Within HSE06 hybrid DFT, HgPbBeSe₃ [Cm, No. 8] is found to have a mean distance from the Pb site to its 4 nearest neighbours of 2.957 Å.

HfAgGe2 [P4/nmm] was studied in DFT (PBEsol), where its formation energy equals -0.4 eV per atom.

Within r2SCAN meta-GGA, ZrPo [P6₃/mmc, No. 194] is found to have a formation energy of -0.4 eV per atom.

Within LDA (VWN), Sn₂Pt₃NiLa₄ [Cm, No. 8] ((010)-plane biaxial strain: +1%) is found to have a density of states within about 0.2 eV of the Fermi level of 0.705 states/eV per atom.

Within r2SCAN meta-GGA, Tl₂Te (thallous telluride) [P-3m1, No. 164] ((0001)-plane biaxial strain: +3%) is found to have a volume of 37 Å³ per atom. In the lab, unstrained Tl2Te (C2/c) shows a volume of 32.68 Å³/atom (293 K, diffraction).

ScCdSbS [R3m, No. 160] was studied in DFT (PBEsol), where its bulk modulus equals 45 GPa.

Within r2SCAN meta-GGA, VCsSe₂ [C2/c, No. 15] (AFM, alternating (110) planes) (remark: doubtful: it includes the strain energy of another functional's geometry) is found to have an energy relative to the ferromagnetic start of -4.32 meV per V atom.

ordered Cs₀.₅Rb₀.₅MgSb₀.₅P₀.₅ [P-3m1, No. 164] was studied in PET-OMat-S (machine-learned potential), where its lowest optical phonon at the zone centre (negative if imaginary) equals 23.59 cm⁻¹.